Simulation summary

Compound & Symmetry & Case & experiment & Method & Remark & Result \\
\hline
InScPt2Ga2 & P-3m1, No. 164 & external pressure of 2.5 GPa & - & DFT (r2SCAN) & - & volume change -2.119 % \\
SeO3 & P-421c, No. 114 & external pressure of 4 GPa & SeO3 (P-421c) at ambient pressure: a = 9.636, c = 5.28 Å (diffraction); SeO3 (tetragonal, P-421c) at ambient pressure: density = 3.44 g/cm³ (298 K) & r2SCAN+D3(BJ) & - & a-axis lattice constant 9.291 angstrom; c-axis lattice parameter 4.702 angstrom; crystal density 4.156 g/cm³; mean nearest-neighbour (NN) spacing 1.637 angstrom; smallest first-neighbour distance of selenium 1.586 angstrom; maximum distance from Se to its first-shell neighbors 1.592 angstrom \\
Cu2SiSe3 & Cc, No. 9 & - & - & PET-OMAD-S (machine-learned potential) & - & ΔE_f -0.3 eV/atom \\
TiMoReS6 & Cm, No. 8 & - & - & hybrid DFT (HSE06) & doubtful: it includes the strain energy of another functional's geometry & ΔE_f -0.9 eV/atom \\
Ba2Fe13O22 & Cmce & - & - & PET-OMat-S (machine-learned potential) & - & lowest Γ-point phonon frequency excluding acoustic modes (imaginary reported as negative) 61.23 cm⁻¹ \\
SnTeS4 & P2/m, No. 10 & - & - & rev-vdW-DF2 & - & isotropic shear modulus μ (Hill approximation) 18.63 GPa; modulus of elasticity (Hill average) 46.84 GPa; VRH Poisson's ratio 0.257 \\
Pb3SnSe2Te2 & R3m, No. 160 & - & - & DFT (r2SCAN) & - & mean atomic volume 31 Å³ per atom \\
CrMn8 & I4/mmm & - & - & DFT (r2SCAN) & doubtful: a missing or small moment may come from starting with too little spin, or none & electronic density of states near the Fermi level (within about 0.2 eV) 1.221 states/eV per atom \\
Ba2Zr2N5 & P4/mmm, No. 123 & - & - & DFT-PBEsol & - & electronic density of states near the Fermi level (within about 0.2 eV) 0.665 states/eV per atom; isotropic shear modulus μ (Hill approximation) 38.87 GPa; modulus of elasticity (Hill average) 104.4 GPa; elastic stiffness coefficient c11 182.0 GPa; elastic stiffness coefficient c12 96.94 GPa; elastic stiffness coefficient c13 77.77 GPa \\
Ga6Al2P5Sb3 & R3m & +1.6% biaxial strain in the (11-20) plane & - & PET-OMAD-S (machine-learned potential) & - & strain energy per atom 4.660 meV atom⁻¹; half-trace of the in-plane stress tensor (compression negative) 1.969 GPa \\
NbMo3 & Immm & - & - & mBEEF & - & electronic density of states near the Fermi level (within about 0.2 eV) 0.501 states/eV per atom; Fermi-surface average of v_F 7.736 10⁵ m/s \\
FeNi6Sb & P4/mmm & - & - & PET-OMat-S (machine-learned potential) & - & lowest Γ-point phonon frequency excluding acoustic modes (imaginary reported as negative) 112.6 cm⁻¹ \\
Li2HgSiSe4 & Aem2, No. 39 & - & - & PBEsol+D3(BJ) & doubtful: it includes the strain energy of another functional's geometry & relative energy vs. I-42m ordering 13.18 meV atom⁻¹ \\
YCo2Si2 & I4/mmm, No. 139 & external pressure of 5 GPa & - & AM05 & - & mean atomic volume 14 Å³ per atom \\
MgZn5S4Te2 & R3 & - & - & PET-OMat-S (machine-learned potential) & without LO-TO splitting & highest-frequency Γ mode without LO–TO splitting 294 cm⁻¹ \\
PuF3 & P63/mmc, No. 194 & +2.4% [11-20] uniaxial strain, lateral dimensions fixed & - & DFT-PBEsol & - & magnetic moment 1.2 μB/atom \\